Formula	Symmetry	System	Functional	Remark	Result	lab value
PbZnS₂	P3m1	-	DFT (LDA)	doubtful: it includes the strain energy of another functional's geometry	heat of formation -0.57 eV atom⁻¹	-
BN	P6̄m2	-	AM05	-	cell volume per atom 5.8 Å³ per atom	BN (F-43m): volume 5.91 Å³/atom (diffraction)
KCuTeN₂	P4̄m2	-	PET-OMat-S (machine-learned potential)	without LO-TO splitting	ω_max(Γ) 333 cm-1	-
ZrS₂	-	two-dimensional crystal, -1.5% biaxial strain in its plane	WC	-	conduction band minimum below the vacuum level 6.08 eV	-